Computed values

* trigonal AgSbSeTe (P3m1, No. 156): SevenNet-l3i5 (machine-learned potential) volume 27 Å³ per atom
* cubic Na₃SbSe₄: LDA volume 24 Å³ per atom; vs measured: volume = 26.38 Å³/atom (diffraction)
* tetragonal BaPbZr₂O₆ (P4mm, No. 99): r²SCAN volume 15 Å³ per atom
* ferroelectric LiTaO₃: SevenNet-l3i5+D3(BJ) (machine-learned potential) volume 11 Å³ per atom; vs measured: volume = 10.57 Å³/atom (293 K, diffraction)
* orthorhombic AuOH (Fddd, No. 70): BLYP volume 12 Å³ per atom
* trigonal Mg₂ZnO₃ (P3̄m1, No. 164): MACE-MPA-0+D3(BJ) (machine-learned potential) volume 10 Å³ per atom
* trigonal HfZrCN (P3m1, No. 156): LDA volume 12 Å³ per atom
* monoclinic In₄Al₂P₃As₃ (Cm, No. 8): PET-OMat-S (machine-learned potential) volume 26 Å³ per atom
* hexagonal Pd₄GeSi (P6̄, No. 174), -1.5% biaxial strain in the (0001) plane: PBE volume 15 Å³ per atom
* rhombohedral SnSi₃C₄ (R3m, No. 160): GFN1-xTB (tight binding) volume 13 Å³ per atom
* tetragonal MnFeNi₆ (P4/mmm, No. 123), -3.6% biaxial strain in the (001) plane: MEAM (force field) volume 11 Å³ per atom
* orthorhombic Mn₂Fe₂N (Cmmm, No. 65): PET-OMat-S (machine-learned potential) volume 10 Å³ per atom
* tetragonal HfMoO₅ (I4mm, No. 107): PBEsol volume 19 Å³ per atom
* CaSeO4 (Cmcm): MACE-MPA-0 (machine-learned potential) volume 15 Å³ per atom
* cubic Rb₂TlSbCl₆ (Fm3̄m, No. 225): PET-OMat-S (machine-learned potential) volume 37 Å³ per atom
* hexagonal Pt₃In₂ (P6₃/mmc, No. 194): PBEsol volume 19 Å³ per atom
* zinc-blende GaN (F-43m): r²SCAN+D4 volume 11 Å³ per atom; vs measured: GaN (P63mc): volume = 11.52 Å³/atom (diffraction)
* tetragonal YInN₂ (P4/mmm, No. 123): PET-MAD-S 1.6 (machine-learned potential) volume 14 Å³ per atom
* monoclinic GaAl₂BAs₄ (Cm, No. 8), +2.4% uniaxial strain along [100]: PBEsol volume 21 Å³ per atom
* rhombohedral MgAl (R3̄m, No. 166): PBEsol volume 19 Å³ per atom
* 6H-SiC, +1% biaxial strain in the (10-10) plane: Tersoff (force field) volume 11 Å³ per atom; vs measured: unstrained SiC (6-layer polytype, P63mc): volume = 10.36 Å³/atom (diffraction)
* Ca2Si (Fm-3m): BLYP+D3(BJ) volume 29 Å³ per atom
* orthorhombic Ga₃PBiSb (Imm2, No. 44): PBE volume 28 Å³ per atom
* tetragonal TaNbS₅ (I4mm, No. 107): PBEsol volume 34 Å³ per atom